At the r2SCAN level, Bi2FeLaO6 (R3) (pressurized to 15 GPa) shows a V/N of 13.1 A^3/atom.
According to PET-OMat-S (machine-learned potential), Cd4S3Se (P3m1) (pressurized to 4 GPa) has a V/N of 25.3 A^3/atom.
According to r2SCAN, ZnTe (P6422) (+2.25% biaxial strain in the (0001) plane) has a V/N of 26.4 A^3/atom. Measurements on unstrained ZnTe (F-43m) find a volume of 28.22 Å³/atom (diffraction).
At the PET-MAD-S 1.6 (machine-learned potential) level, O6Si2Sn (C222) shows a V/N of 16.2 A^3/atom.
At the PBE level, CoTi (R-3m) shows a V/N of 13.6 A^3/atom.
At the PBE level, C4Si3Ta (P3m1) (-1.5% strain applied along the [11-20] axis) shows a V/N of 11.3 A^3/atom.
At the PBEsol level, LaO3Sc (I4/mcm) (pressurized to 2.5 GPa) shows a V/N of 12.7 A^3/atom. In the lab, LaO3Sc (Pnma) at ambient pressure shows a volume of 13.31 Å³/atom (diffraction).
According to LDA, CPbSiSn (R3m) has a V/N of 20.1 A^3/atom.